First-principles data

r2SCAN gives Zr₈C₄N (P4̄m2) a mean atomic volume of 15.8 A^3/atom.

MACE-MPA-0 (machine-learned potential) gives ordered GaAs₀.₅Sb₀.₅ (R3m) a mean atomic volume of 26.8 A^3/atom.

HISS gives Mn₄FePtPd₄ (P4mm) (remark: not the ground state) a mean atomic volume of 15.4 A^3/atom.

r2SCAN predicts that WNi₈ (I4/mmm) has a mean atomic volume of 10.9 A^3/atom.

SevenNet-0+D3(BJ) (machine-learned potential) gives SrCaAg₂O₄ (C2/c) a mean atomic volume of 14.3 A^3/atom.

r²SCAN+D3(BJ)-ATM+SOC gives Kr (Fm-3m) a mean atomic volume of 46.6 A^3/atom.

HSE06+D3 predicts that C₁₃H₁₂N₂O₂ (P1̄) ((001) biaxial strain, ε = +2.4%) has a mean atomic volume of 9.8 A^3/atom. When unstrained C13H12N2O2 (P-1) is measured, the volume is 10.06 Å³/atom (298 K, diffraction).

PET-OMat-S (machine-learned potential) predicts that ordered Hf₀.₇₅Ti₀.₂₅Fe₂ (R3m) ((101̄0) biaxial strain, ε = +0.75%) has a mean atomic volume of 13.8 A^3/atom.